## KSr(BH4)3 (Pna21)
r²SCAN results
volume: 10.8 Å³ per atom

## potassium metaphosphate (KPO3) (P21/c)
r²SCAN results
volume: 15.9 Å³ per atom
observed: volume = 15.87 Å³/atom (diffraction)

## La2Pt3AuAl4 (P-4m2)
r²SCAN results
volume: 19.9 Å³ per atom

## TlSr2Nb3O10 (P4/mmm)
r²SCAN results
volume: 14.7 Å³ per atom

## C14H8N2O9Ru3 (P-1)
r²SCAN+rVV10 results
volume: 12.5 Å³ per atom

## Ca3GaP (Pnma)
r²SCAN+rVV10 results
volume: 27.2 Å³ per atom

## SrCu2AlSi (Imm2)
r²SCAN results
volume: 18.2 Å³ per atom

## C14H13N3OS (P-1)
r²SCAN+rVV10 results
volume: 9.7 Å³ per atom

## cubic pyrochlore Ca2Os2O7
r²SCAN results
volume: 12.2 Å³ per atom
observed: Ca2Os2O7 (Imma): volume = 12.22 Å³/atom (diffraction)

## K2BaMgBr6 (P21/c)
r²SCAN+rVV10 results
volume: 33.5 Å³ per atom

## Ca6Bi2AsP (P21/c)
r²SCAN+rVV10 results
volume: 31.6 Å³ per atom

## LiPr2RuO6 (P21/c)
r²SCAN results
volume: 12.2 Å³ per atom

## V5W4Cr (P4/mmm)
r²SCAN results
volume: 14.1 Å³ per atom

## LaCeOs2As2O2 (P4mm)
r²SCAN results
volume: 17.7 Å³ per atom

## Rb2GaNpS5 (Cmc21)
r²SCAN+rVV10 results
volume: 28.4 Å³ per atom

## LiCdSI (R3m)
r²SCAN+rVV10 results
volume: 27.5 Å³ per atom

## RbCoVSe3 (P21/m)
r²SCAN results
volume: 24.6 Å³ per atom

## Gd2GeBr2 (P-3m1)
r²SCAN+rVV10 results
volume: 29.5 Å³ per atom

## Sm2PdGa12 (P4/nbm)
r²SCAN results
volume: 18.8 Å³ per atom

## VCrFeSi (F-43m)
r²SCAN results
volume: 11.3 Å³ per atom

## Sr4In3Al (Pmm2)
r²SCAN results
volume: 34.8 Å³ per atom

## CoRh4Ir4 (I4/mmm)
r²SCAN results
volume: 13.7 Å³ per atom

## PdPt3S4 (P42/m)
r²SCAN results
volume: 17.2 Å³ per atom

## CuCdCr4O8 (I-4m2)
r²SCAN+U results
volume: 10.8 Å³ per atom

## Tl2Cu(SeO4)2·6H2O (P21/c)
r²SCAN+U results
volume: 11.5 Å³ per atom

## Fe3Ni3Al2 (Pmmm)
r²SCAN results
volume: 11.7 Å³ per atom

## CoPd4Pt3 (C2/m)
r²SCAN results
volume: 14.8 Å³ per atom

## NaBaAs2 (Pnma)
r²SCAN+rVV10 results
volume: 27.9 Å³ per atom

## TaF5 (Pnma)
r²SCAN+rVV10 results
volume: 15.4 Å³ per atom
observed: TaF5 (C2/m): volume = 14.23 Å³/atom (diffraction)

## Li2SrThSe4 (P2/m)
r²SCAN+rVV10 results
volume: 25.4 Å³ per atom

## C14H12AgN3O5 (P-1)
r²SCAN+rVV10 results
volume: 9.7 Å³ per atom

## C26H24N6O4 (P-1)
r²SCAN+rVV10 results
volume: 9.1 Å³ per atom